crystal & space group & functional & result & experiment \\
\hline
AgAuBr$_4$ & I4/mcm, tetragonal & HSE06 hybrid DFT & calculated least direct gap 1.49 eV & - \\
CsI$_2$Br & Pnma, orthorhombic & r2SCAN+rVV10 & calculated least direct gap 2.22 eV & - \\
chalcopyrite ZnSiAs$_2$ & - & r2SCAN meta-GGA & calculated least direct gap 1.42 eV & smallest direct gap 2.13 eV (300 K, A transition, electroreflectance) \\
Hg$_7$Sb$_2$OF$_{14}$ & P1, triclinic & HSE06 hybrid DFT & calculated least direct gap 2.88 eV & - \\
PO$_2$ & Cc, monoclinic & HSE06 hybrid DFT & calculated least direct gap 6.87 eV; density 2.34 g/cm³; energy above competing phases 31 meV/atom & P2O4 (phase not stated): density 2.54 g/cm³ (molecular formula P4O8) \\
α-LiNbWO$_6$ & - & HSE06 hybrid DFT & calculated least direct gap 3.96 eV & - \\
Na2HfF6 & P321 & HSE06 hybrid DFT & calculated least direct gap 9.61 eV & - \\
HgZnSe$_2$ & P-4m2, tetragonal & HSE06 hybrid DFT & calculated least direct gap 0.91 eV & - \\
LiGeI$_3$ & Imm2, orthorhombic & r2SCAN+rVV10 & calculated least direct gap 1.66 eV & - \\
ScInOBr$_2$ & Cmcm, orthorhombic & HSE06 hybrid DFT & calculated least direct gap 2.96 eV & - \\
ZnAlSbSe & Pmn21 & HSE06 hybrid DFT & calculated least direct gap 1.58 eV; density 4.64 g/cm³ & - \\
RbAg$_2$TaSe$_4$ & Ama2, orthorhombic & HSE06 hybrid DFT & calculated least direct gap 2.53 eV; calculated band gap with spin-orbit coupling 2.49 eV & - \\
HgCdI4 & Pban & HSE06 hybrid DFT & calculated least direct gap 2.40 eV; calculated band gap with spin-orbit coupling 2.06 eV & - \\
defect chalcopyrite HgGa$_2$Se$_4$ & I-4, tetragonal & HSE06 hybrid DFT & calculated least direct gap 1.90 eV; calculated band gap with spin-orbit coupling 1.75 eV & smallest direct gap 1.95 eV (thiogallate, 300 K, optical), band gap 1.95 eV \\
chalcopyrite-type BeSiP$_2$ & - & HSE06 hybrid DFT & calculated least direct gap 1.87 eV & - \\
CsHf(OH)5 & Cm & HSE06 hybrid DFT & calculated least direct gap 6.44 eV; calculated band gap with spin-orbit coupling 6.41 eV & - \\
CdP$_2$ & I4$_1$22, tetragonal & HSE06 hybrid DFT & calculated least direct gap 2.18 eV & CdP2 (P43212): band gap 2.02 eV (single crystal, 293 K) \\
hexagonal YInO$_3$ & P6$_3$cm, hexagonal & HSE06 hybrid DFT & calculated least direct gap 3.87 eV & - \\
elpasolite Cs$_2$NaInF$_6$ & - & HSE06 hybrid DFT & calculated least direct gap 7.78 eV; density 4.76 g/cm³; energy above competing phases -32 meV/atom & density 4.87 g/cm³ (K2NaCrF6 type, X-ray density) \\
Cs2Nb3TcO12 & R3m & r2SCAN meta-GGA & calculated least direct gap 1.70 eV & - \\
GaIBr$_4$Cl$_4$ & P1, triclinic & rev-vdW-DF2 & calculated least direct gap 1.78 eV & - \\
Mg$_2$AsI & R-3m, rhombohedral & HSE06 hybrid DFT & calculated least direct gap 1.95 eV & - \\
Hg$_3$Zn$_2$(CN)$_4$Cl$_2$ & Cm, monoclinic & r2SCAN meta-GGA & calculated least direct gap 3.31 eV & - \\
OsAsP & Pmn2$_1$, orthorhombic & HSE06 hybrid DFT & calculated least direct gap 1.75 eV & - \\
Ba$_2$GeSiO$_6$ & Cm, monoclinic & HSE06 hybrid DFT & calculated least direct gap 5.45 eV & - \\
LiInSi$_2$As$_4$ & Pc, monoclinic & HSE06 hybrid DFT & calculated least direct gap 1.60 eV & - \\
dolomite-type BaTi(BO$_3$)$_2$ & - & HSE06 hybrid DFT & calculated least direct gap 4.37 eV; density 4.16 g/cm³ & - \\
KH3ClF3 & R3 & HSE06 hybrid DFT & calculated least direct gap 7.29 eV & - \\
K$_2$RuSnH$_6$ & Fm-3m, cubic & HSE06 hybrid DFT & calculated least direct gap 1.27 eV; calculated band gap with spin-orbit coupling 1.16 eV; density 3.94 g/cm³; energy above competing phases 225 meV/atom & - \\
CaAlTeBr$_3$ & P3m1, trigonal & HSE06 hybrid DFT & calculated least direct gap 3.70 eV & - \\
Pb$_2$AlTaO$_6$ & Fm-3m, cubic & HSE06 hybrid DFT & calculated least direct gap 3.76 eV & - \\
RbNbMoO6 & Cm & r2SCAN meta-GGA & calculated least direct gap 2.19 eV & - \\